Calculated properties

compound	space group	case	method	average volume per atom [Å3/atom]	lab value
rhombohedral La2CuAg	R3m, #160	-	DFT-HSE06	30.2	-
Ti2GaAl3	R-3m	-	r2SCAN+SOC	15.6	-
orthorhombic CuGeNO	Pmmn, #59	-	DFT-r2SCAN	10.3	-
tetragonal MgCeSn	I4/mmm, #139	-	DFT-r2SCAN	27.4	-
orthorhombic In4GaAs5	Imm2, #44	under uniaxial strain of -2% in the [100] direction	DFT-r2SCAN	27.0	-
monoclinic CuAgN2C2O2	C2/m, #12	-	r2SCAN+D3(BJ)	14.1	-
tetragonal Mg3Hg3S4Se2	P4mm, #99	-	PET-OMat-S (machine-learned potential)	21.1	-
monoclinic Zn4AsPN6	Cm, #8	-	DFT (LDA)	10.6	-
monoclinic CaIn2O4	P21/m, #11	-	DFT-r2SCAN	14.1	-
Sc2InN	R-3m	-	HISS	16.9	-
tetragonal YInGa2N4	I-4, #82	-	vdW-DF-cx	13.8	-
tetragonal Sr2HfO3F2	P4/nmm, #129	-	DFT-r2SCAN	15.4	-
TaRu3Ge2	P4/mmm	-1.6% uniaxial strain along [001]	PET-OMat-S (machine-learned potential)	14.6	-
tetragonal Ti2MoPt	P4/mmm, #123	-	DFT-HSE06	15.5	-
tetragonal LaAgAu2	I4/mmm, #139	-	DFT-HSE06	22.8	-
monoclinic BaAg2SiS2Te2	C2, #5	+2.4% equibiaxial strain in (001)	DFT-PBEsol	26.9	-
monoclinic TiNbTaN3	Cm, #8	-	DFT-PBEsol	10.3	-
monoclinic Al4GeO8	C2/m, #12	under uniaxial strain of -2% in the [100] direction	DFT-PBEsol	9.9	-
triclinic Zr3CuAu2Ga3Sn3	P-1, #2	-	MACE-MPA-0 (machine-learned potential)	19.2	-
V2Co3	I4/mmm	at 16 GPa	SevenNet-l3i5 (machine-learned potential)	10.8	-
orthorhombic SiH3I	Pmn21, #31	-	HSE06+D3	21.9	SiH3I (P21/c): volume 19.59 Å³/atom (diffraction)
monoclinic Cs2Li2PtO4	C2/m, #12	-	DFT-PBEsol	14.1	-
HfO2	Pca21	-1% biaxial strain in the (001) plane	DFT-r2SCAN	11.0	unstrained HfO2 (P21/c): volume 11.53 Å³/atom (diffraction)
TaVB4	P6/mmm	2 + 2 superlattice	PET-OMat-S (machine-learned potential)	8.6	-